Cu<sub>2</sub>Fe<sub>2</sub>Ge<sub>4</sub>O<sub>13</sub> (space group P2<sub>1</sub>/m)
functional: r2SCAN+U
volume: 12.0 Å³/atom
lab value: volume = 11.83 Å³/atom (200 K, diffraction)

CdCu<sub>2</sub>GeSe<sub>2</sub>Te<sub>2</sub> (space group C2)
functional: HSE06 hybrid DFT
calculated least direct gap: 0.79 eV